r2SCAN+D3(BJ) run on hexagonal InB2As3 (#187) finished: density of states within about 0.4 eV of the Fermi energy = 0.275 states/eV per atom
PBEsol run on Ca6As2Cl3Br3 (P-4m2) finished: unit-cell edge length a = 5.781 Å, lattice parameter c = 11.55 Å, crystal density = 3.168 g/cm^3, ⟨d_NN⟩ = 2.852 Å
Tersoff (force field) run on wurtzite ZnO (P63mc), +1.5% biaxial strain in the (0001) plane finished: strain energy = 3.648 meV atom⁻¹, ⟨σ_∥⟩ (tension positive) = 3.314 GPa
rev-vdW-DF2 run on ideal β-cristobalite silicon(IV) oxide, under 4.5 GPa pressure finished: mean atomic volume = 16.8 Å3/atom; vs measured: SiO2 (Fd-3m) at ambient pressure: volume = 15.04 Å³/atom (diffraction)